DFT results

Task: estimate the optB88-vdW result for a (0001) slab of Pt2Si3 (space group #194) (t_film = 6.0 Å) (remark: doubtful).
Answer: density of states within about 0.2 eV of the Fermi level 0.382 states/eV per atom

Task: estimate the HSE06@PBE result for a 2D form of ordered MoS0.5Se1.5 (space group #8) (layer number N = 1) (remark: doubtful).
Answer: ionization energy 5.37 eV

Task: estimate the r²SCAN result for a (100) slab of Ti2IrNiSi2 (space group #31) (t_film = 3.7 Å).
Answer: mean distance to the nearest neighbour 2.401 Å, distance between the film's outermost nuclei 2.650 Å and shortest distance between two atoms 2.300 Å

Q: What does AM05 give for RhPt3 (space group #221)?
A: The density of states within about 0.4 eV of the Fermi level is 1.576 states/eV per atom.

Q: What does PET-MAD-S 1.6 (machine-learned potential) give for C substituting for Ge in GeSi2 (space group P-3m1) (1 in 8)?
A: The substitution energy is 1.76 eV.

Task: estimate the PBEsol result for a neutral missing gallium atom in A15 Nb3Ga (supercell of 32 atoms, under niobium-rich conditions).
Answer: formation energy 3.18 eV

Q: What does PBE give for a (001) slab of rock-salt PbSe (space group #225) (t_film = 15.5 Å)?
A: The surface energy is 0.19 J/m².

Task: estimate the HSE06@PBE result for a (100) slab of ordered Cd0.5Zn0.5O (space group #31) (t_film = 6.8 Å).
Answer: ionization energy 7.24 eV

Task: estimate the MACE-MPA-0 (machine-learned potential) result for Y4Bi3Sb (space group #221).
Answer: transverse speed of sound in a polycrystal 2.087 km/s and elastic Debye temperature 218.5 K

Task: estimate the LDA result for a 2D form of pyrochroite H2MnO2 (layer number N = 1) (remark: not the ground state).
Answer: magnetic moment 1.00 μB per atom

Task: estimate the MACE-MPA-0 (machine-learned potential) result for Ga4Al4N4AsP3 (space group #160).
Answer: volume 16.1 Å³ per atom

Task: estimate the r2SCAN+D3(BJ) result for TeSe5 (space group #5).
Answer: hole mass (harmonic mean over directions) 0.327 m_e, shear modulus (Hill average) 10.59 GPa, Young's modulus (Hill average) 26.82 GPa, energy of mixing from Te and Se in the P3121 structure -1.797 meV/atom, Poisson's ratio (Hill average) 0.267 and longitudinal speed of sound in a polycrystal 2.551 km/s

Task: estimate the rSCAN result for CsSnI2Br perovskite (space group #123).
Answer: formation energy -1.24 eV per atom

Task: estimate the PBEsol result for TiWN (space group #156).
Answer: density of states within about 0.2 eV of the Fermi level 0.401 states/eV per atom, mean Fermi velocity 5.431 10⁵ m/s, shear modulus (Hill average) 143.7 GPa, Young's modulus (Hill average) 366.9 GPa, elastic constant C11 489.9 GPa and elastic constant C12 128.2 GPa

Q: What does PET-OMAD-S (machine-learned potential) give for nitrogen incorporated on the carbon sublattice in ZrTaC2 (space group #166) (1 of 14 replaced)?
A: The substitution energy is -1.62 eV.

Q: What does PET-OMat-S (machine-learned potential) give for FeRu3 (space group P63/mmc)?
A: The volume is 12.9 Å³ per atom.

Task: estimate the PET-OMat-S (machine-learned potential) result for Sc5InN6 (space group #12).
Answer: volume 11.8 Å³ per atom

Q: What does LDA (VWN) give for a (001) slab of TiN (t_film = 4.2 Å)?
A: The density of states within about 0.2 eV of the Fermi level is 0.568 states/eV per atom.

Task: estimate the PET-OMat-S (machine-learned potential) result for Al3BAs4 (space group #215).
Answer: bulk modulus 76 GPa

Q: What does rev-vdW-DF2 give for a (010) slab of WMo2 (space group #69) (t_film = 6.7 Å) (remark: doubtful: it includes the strain energy of another functional's geometry)?
A: The surface energy is 3.32 J/m².

Task: estimate the PBE result for GaAs.
Answer: formation energy -0.35 eV per atom
When GaAs (F-43m) is measured, the formation enthalpy is -71 kJ/mol (298 K).

Q: What does vdW-DF2 give for a (110) slab of chalcopyrite In0.5Ga0.5P (t_film = 8.0 Å)?
A: The theoretical band gap is 1.38 eV.
When bulk In0.5Ga0.5P (alloy, F-43m) is measured, the band gap is 1.85 eV (direct).

Task: estimate the HSE06 result for BiAs (space group R3m).
Answer: theoretical gap between filled and empty levels 0.025 eV

Q: What does PBEsol give for a neutral missing hafnium atom in tetragonal HfO2 (24-atom supercell at -3% equibiaxial strain parallel to (001), O-rich growth conditions)?
A: The formation energy is 5.67 eV.

Task: estimate the LDA result for a (110) slab of AlAs (t_film = 8.1 Å).
Answer: theoretical band gap 1.13 eV
When bulk AlAs (F-43m) is measured, the band gap is 2.16 eV.

Q: What does PBE give for ordered Sn0.75Ge0.25 (space group #115)?
A: The density of states within about 0.4 eV of the Fermi level is 0.125 states/eV per atom and the energy of mixing from Ge and Sn in the Fd-3m structure is 34.07 meV/atom.

Task: estimate the PET-OMAD-S (machine-learned potential) result for a (11-20) slab of CuPt-ordered In0.5Al0.5P (space group #160) (t_film = 8.0 Å).
Answer: surface energy 0.80 J/m²

Q: What does PBE+D3(BJ) give for a 2D form of MoAsBr (space group #160) (layer number N = 1)?
A: The cleavage energy is 0.73 J/m².

Task: estimate the PBE result for TiWAl6 (space group #12).
Answer: volume 15.4 Å³ per atom

Q: What does PBEsol give for the (001) surface of rock-salt TaC (space group Fm-3m) (11.1 Å film)?
A: The work function is 3.69 eV.
When it is measured, the work function is 4.3 eV ((001) face, experiment quoted from Aizawa).

Q: What does LDA give for ScGe (space group #63) (remark: doubtful: it includes the strain energy of another functional's geometry)?
A: The formation energy is -0.95 eV per atom.

Q: What does PBEsol give for a (11-20) slab of In4GaP3As2 (space group #160) (t_film = 8.3 Å)?
A: The surface energy is 0.57 J/m².